DFT results

Crystal & Space group & Case & observed & Theory & Remark & V/N [Å³ per atom] \\
\hline
BaO & P6_3/mmc & at a pressure of 2 GPa & - & PET-OMAD-S (machine-learned potential) & - & 24 \\
Au3AgNi2 & P4/mmm & - & - & r²SCAN & - & 15 \\
NiPt5Fe2 & I4/mmm & (001) biaxial strain, ε = -3.6% & - & r²SCAN & - & 14 \\
MgY3O & Pmmm & - & - & SevenNet-l3i5 (machine-learned potential) & - & 23 \\
LaAu4Zn & F-43m & - & - & r2SCAN+D3(BJ) & - & 20 \\
MoHgInF6 & P312 & - & - & GGA-PBEsol & doubtful: two programs disagree under PBEsol & 21 \\
BaSr2ZrSn2O9 & P3m1 & - & - & MACE-MPA-0 (machine-learned potential) & - & 14 \\
NaLi2Tl2Br5 & Cm & - & - & r²SCAN & - & 29 \\
HfTa4NbC6 & P3m1 & - & - & rMS-RPBEl & - & 11 \\
CuInSiS4 & I-4 & (001) biaxial strain, ε = +0.5% & - & r²SCAN & - & 22 \\
Mn3Ni & Pm-3m & - & - & GAM & doubtful: a missing or small moment may come from starting with too little spin, or none & 11 \\
PdTe2 & P-3m1 & - & volume 23.90 Å³/atom (113 K, diffraction) & AM05 & - & 24 \\
scheelite-type ScVO4 & - & - & ScVO4 (I41/amd): volume 11.79 Å³/atom (296 K, diffraction) & r2SCAN+D3(BJ)-ATM & - & 10 \\
LiNaAl2S4 & I-4 & - & - & revTPSS & - & 21 \\
LaZrSbO6 & P312 & - & - & GGA-PBEsol & - & 14 \\
NaH & P6_3/mmc & - & NaH (Fm-3m): volume 14.53 Å³/atom (diffraction) & r2SCAN+D4 & - & 14 \\
LaAgCu4 & F-43m & - & - & r2SCAN+SOC & - & 16 \\
VSn & P6/mmm & - & - & r²SCAN & - & 20 \\
Hf2Nb2In & I4/mmm & - & - & r²SCAN & - & 20 \\
tausonite (SrTiO3) & - & - & volume 11.91 Å³/atom (diffraction) & LDA+U & - & 12 \\
MgGeSe2 & P-3m1 & - & - & N12-SX & - & 21 \\
LaYCN2O2 & P3m1 & - & - & SevenNet-l3i5 (machine-learned potential) & - & 16 \\
Rb3AgBr2 & I4/mmm & - & - & HSE & - & 45 \\
Sr2GeSe4 & P21/m & - & Sr2GeSe4 (Ama2): volume 28.70 Å³/atom (diffraction) & PET-OMAD-S (machine-learned potential) & - & 27 \\